Calculated properties

chalcopyrite LiInSe₂ / HSE06 / calculated Eg: 2.61 eV [observed: LiInSe2 (Pna21): band gap = 2.83 eV (300 K, UV-vis-NIR transmission)]
thallium actinium indium telluride Tl₂AcInTe₄ [I-42m] / HSE06 / calculated Eg: 0.94 eV
HgAl₂Te₂Cl₄ [P2₁] / HSE06 / calculated Eg: 3.44 eV
K₃SbO₄ [I-42m] / r2SCAN / calculated Eg: 3.30 eV
potassium palladium arsenide K₂PdAs₂ [Cmcm] / an optimally tuned hybrid with spin-orbit coupling / calculated Eg: 1.74 eV
Cu2MnTaO6 [C2/m] / r2SCAN / calculated Eg: 0.00 eV
TcOs [P-6m2] / r2SCAN / calculated Eg: 0.00 eV
lanthanum lutetium aluminum oxide La₂LuAlO₆ [C2/m] / DD-r2SCANH with spin-orbit coupling / calculated Eg: 6.16 eV
intermetallic LiSrIr [Pnma] / r2SCAN / calculated Eg: 0.00 eV
intermetallic Mn₂FePt [P4/mmm] / PBE / calculated Eg: 0.00 eV
Mn₂OSe [Pna2₁] / r2SCAN / calculated Eg: 1.84 eV
potassium sodium bismuth chloride KNa₂BiCl₆ [R3] / HSEsol / calculated Eg: 5.09 eV